DFT results

Crystal & Symmetry & System & Theory & Remark & Result & measured \\
\hline
AgGaSe2 & R-3m & - & DFT-r2SCAN & - & density of states within about 0.2 eV of the Fermi energy 0.228 states/eV per atom; mean magnitude of the group velocity on the Fermi surface 4.105 10⁵ m/s & - \\
monoclinic Lu6 N3 O1 S2 & C2/m & - & SevenNet-l3i5 (machine-learned potential) & - & lowest optical-branch frequency at the BZ center (negative for an imaginary mode) 77.57 1/cm & - \\
AlGa3SiO8 & Cm & - & DFT-r2SCAN & - & max. Γ phonon freq. (computed cell) 881.1 1/cm; formation energy referenced to the C2/m phases of Al4SiO8 and Ga4SiO8 -1.744 meV/atom & - \\
cubic N1 Ti1 & F-43m & - & MS-B86bl & - & density of states within about 0.2 eV of the Fermi energy 0.384 states/eV per atom; mean magnitude of the group velocity on the Fermi surface 5.561 10⁵ m/s; ΔE relative to the B1 phase 314.9 meV/atom & - \\
Sr2Pb & Fm-3m & - & DFT (LDA) & - & atomic volume 40.5 Å3/atom & Sr2Pb (Pnma): volume = 38.47 Å³/atom (diffraction) \\
monoclinic Ba1 Pb1 S2 & Pm & on the lattice of BaSnS2 & DFT-HSE06 & - & calculated E_g 1.87 eV & - \\
monoclinic Ga2 In2 Se5 Te1 & Cm & - & r²SCAN+D3(BJ) & - & max. Γ phonon freq. (computed cell) 275.7 1/cm; formation energy referenced to the Cmc21 phases of InGaSe3 and InGaTe3 2.602 meV/atom & - \\
ZrRuPdSi2 & I-4m2 & - & DFT-r2SCAN & - & electrical resistivity at 300 K 23.3 μΩ cm & - \\
monoclinic ordered Mg0.25Zn0.75Se & Pm & - & DFT-HSE06 & - & formation energy from the elements -1.00 eV per atom & - \\
monoclinic S2 Se1 & C2 & +1.5% uniaxial strain along [010] & BEEF-vdW & doubtful: it relaxed to a cell whose proportions differ from the given one's by over 8% & atomic volume 32.4 Å3/atom & - \\
tetragonal Ag1 Al2 Li1 Se4 & I-4 & - & HSEsol & - & electron band mass 0.20 m_e & - \\
monoclinic Ag1 I4 Rb2 Tl1 & P2/m & on the lattice of Rb2KTlI4 & SevenNet-0+D3(BJ) (machine-learned potential) & without LO-TO splitting & highest phonon wavenumber at q = 0 (without LO–TO splitting) 98 1/cm & - \\
orthorhombic Ce2 Ru2 Zn1 & Immm & - & r²SCAN-L & - & calculated E_g 0.00 eV & - \\
WMo3Te8 & Imm2 & +3% biaxial strain in the (010) plane, other dimensions held & r²SCAN+rVV10 & - & lowest optical-branch frequency at the BZ center (negative for an imaginary mode) 20.13 1/cm & - \\
Zn2GaAl & C2/m & at 4 GPa & AM05 & - & density of states within about 0.2 eV of the Fermi energy 0.297 states/eV per atom; mean magnitude of the group velocity on the Fermi surface 13.65 10⁵ m/s & - \\
orthorhombic Cl3 Cu1 Zn1 & Cmc21 & - & HSE06+D3(BJ) & - & atomic volume 21.4 Å3/atom & - \\
tetragonal Hf1 Mn1 Ru2 & P4/mmm & - & optB86b-vdW & - & net magnetization 0.84 Bohr magnetons per atom & - \\
LiZn2GaS4 & I-42m & - & SevenNet-l3i5 (machine-learned potential) & - & atomic volume 20.2 Å3/atom & - \\
CsAlS2 & C2/c & - & r²SCAN+SOC & - & direction-averaged hole mass m_h (harmonic mean) 1.928 m_e & - \\
rhombohedral As1 Ga5 N2 P2 & R3m & - & r²SCAN+SOC & - & formation energy from the elements -0.26 eV per atom & - \\
trigonal As2 Li3 Lu1 & P-3m1 & - & DFT-PBEsol & - & atomic volume 16.4 Å3/atom & - \\
orthorhombic Cs2 Hg1 I1 & Cmcm & on the lattice of Cs2HgBr & DFT-HSE06 & - & density of states within about 0.2 eV of the Fermi energy 0.426 states/eV per atom & - \\
tetragonal Fe1 Ni5 & P4/mmm & - & DFT-PBEsol & - & density of states within about 0.2 eV of the Fermi energy 1.282 states/eV per atom; spin polarisation near the Fermi level -70.17 %; Voigt–Reuss–Hill shear modulus 105.9 GPa; E_VRH 274.2 GPa; stiffness matrix element C11 400.6 GPa; stiffness matrix element C12 81.92 GPa & - \\
monoclinic Ag1 Mg1 O6 Se2 & C2/m & +2.4% uniaxial strain along [100] & r²SCAN-L & - & density of states within about 0.2 eV of the Fermi energy 0.253 states/eV per atom; energy difference ΔE with respect to the unstrained lattice 0.363 meV/atom; σ (uniaxial, tension positive) 0.662 GPa & - \\
tetragonal Al1 Au1 Pt2 & P4/mmm & on the lattice of Pt2CuAl & MACE-MPA-0 (machine-learned potential) & - & lowest optical-branch frequency at the BZ center (negative for an imaginary mode) 83.74 1/cm & - \\
rhombohedral ordered Sc0.5Al0.5N & R3m & -2% biaxial strain in the (11-20) plane & DFT-PBEsol & - & atomic volume 12.0 Å3/atom & - \\
rhombohedral F3 Lu3 S1 Se2 & R32 & - & PET-MAD-S 1.6+D3(BJ) (machine-learned potential) & - & atomic volume 16.7 Å3/atom & - \\
monoclinic Ge1 Mg3 O8 Zn3 & C2/m & - & r²SCAN+D3(BJ)-ATM & - & formation energy from the elements -2.22 eV per atom & - \\
trigonal Cs2 F6 Pd1 & P-3m1 & at 5 GPa & DFT (LDA) & - & atomic volume 14.8 Å3/atom & Cs2 F6 Pd1 (Fm-3m) at ambient pressure: volume = 20.25 Å³/atom (diffraction) \\
tetragonal ordered Mg0.5Zn0.5Se & P-4m2 & at 2 GPa & PBEsol+D3(BJ) & - & atomic volume 22.8 Å3/atom & - \\
trigonal Li2 Se2 Sr1 & P-3m1 & - & DFT-HSE06 & - & calculated E_g 3.84 eV & - \\
hexagonal Ge1 Ni2 & P63/mmc & - & SevenNet-l3i5 (machine-learned potential) & - & lowest optical-branch frequency at the BZ center (negative for an imaginary mode) 76.62 1/cm & - \\